Simulation summary

Compound	Space group	System	Method	Remark	Result	expt.
MnIn₂O₅	#36	-	PBE+U	-	calculated lowest unoccupied minus highest occupied band energy on the Brillouin-zone sampling grid (can exceed the band gap, 0 if smaller than 0.1 eV) 0.30 eV	-
In3Na5O4	Cmmm	-	MACE-MPA-0 (machine-learned potential)	-	average volume per atom 17.5 Å3/atom	-
Cd₄Ni	#139	-	GGA-PBEsol	without LO-TO splitting	ω_max(Γ) 201 cm⁻¹	-
elpasolite YLiCs₂Cl₆	#225	under uniaxial strain of +1% in the [110] direction	r²SCAN	-	strain energy Es 0.285 meV per atom; uniaxial stress (+ tensile, − compressive) 0.311 GPa	-
Zn₂Be₂S₃Se	#156	-	SevenNet-0 (machine-learned potential)	-	ΔEf -0.84 eV/atom	-
Zn₄GeSiO₈	#82	-	rev-vdW-DF2	doubtful: it includes the strain energy of another functional's geometry	ΔEf -1.93 eV/atom	-
SiGe3O8	C2	-2% uniaxial strain along [010]	r²SCAN	-	directionally averaged hole effective mass (harmonic mean) 2.651 mₑ; strain energy Es 0.933 meV per atom; uniaxial stress (+ tensile, − compressive) -0.748 GPa	-
PdLa₂O₄	#64	-	SevenNet-l3i5 (machine-learned potential)	-	average volume per atom 15.3 Å3/atom	PdLa2O4 (I4/mmm): volume 14.82 Å³/atom (diffraction)
Zn₅MgO₆	#8	+1.6% biaxial (001) strain at constant perpendicular cell length	GGA-PBE	-	electron effective mass m* 0.17 mₑ	-
rock-salt HfN	Fm-3m	-	MS2	-	average volume per atom 11.4 Å3/atom	volume 11.53 Å³/atom (diffraction)
Cu₃Au₇	#5	-	SevenNet-l3i5 (machine-learned potential)	-	lowest zone-center optical phonon frequency (negative if imaginary) 37.32 cm⁻¹	-
cubic TaNaO₃	#221	-	LDA	doubtful	directionally averaged hole effective mass (harmonic mean) 1.587 mₑ	-
ZnCdS₂	#122	-	HSE06@PBE	-	calculated Eg^dir 2.401 eV	-
Eu₃BaF₄Cl₄	#99	-	PBE+U	-	net spin moment 1.75 Bohr magnetons per atom	-
PtMnFe₆	#123	-	PET-OMat-S (machine-learned potential)	-	average volume per atom 12.0 Å3/atom	-
BiLiO₃	#167	-	SevenNet-l3i5 (machine-learned potential)	-	second-order elastic constant C44 63.48 GPa; Voigt-Reuss-Hill Poisson ratio ν_VRH 0.263; aggregate compressional wave velocity VP 4.909 km/s; S-wave velocity of the polycrystalline material 2.785 km/s; Debye characteristic temperature from elastic data 396.5 K	-
In₂Ni	#164	-	GGA-PBEsol	-	lowest zone-center optical phonon frequency (negative if imaginary) 64.20 cm⁻¹	-
ZrPbSn₂O₆	#225	-	GW (G0W0@PBE)	-	calculated Eg^dir 2.236 eV	-
ZrSi	#225	-	LDA	-	K0 127 GPa	-
NbHfN₂	#123	-	LDA	-	ΔEf -1.82 eV/atom	-
Zn₂NdSi₂	#139	under an applied pressure of 8 GPa	GGA-PBEsol	-	unit-cell parameter a 3.952 angstrom; c-axis lattice parameter 10.25 angstrom; density 6.871 g cm⁻³; average nearest-neighbour interatomic distance 2.494 angstrom; shortest center-to-vertex distance in the Zn coordination polyhedron 2.431 angstrom; longest center-to-vertex distance in the Zn coordination polyhedron 2.431 angstrom	-
Sn₂LaKO₆	#123	(110) biaxial strain, ε = +1%	PET-OMat-S (machine-learned potential)	-	average volume per atom 14.1 Å3/atom	-
Sn₆SSe₃Te₂	#12	(001) biaxial strain, ε = -1.2%	r²SCAN	-	longest center-to-vertex distance in the Te coordination polyhedron 3.149 angstrom; ε⊥ (normal to the (001) plane) 0.997 %	-
Ga₃P₂N	#9	under uniaxial strain of -1.6% in the [010] direction	GGA-PBE	-	longest center-to-vertex distance in the P coordination polyhedron 2.411 angstrom; ⟨ε⊥⟩ 0.385 %	-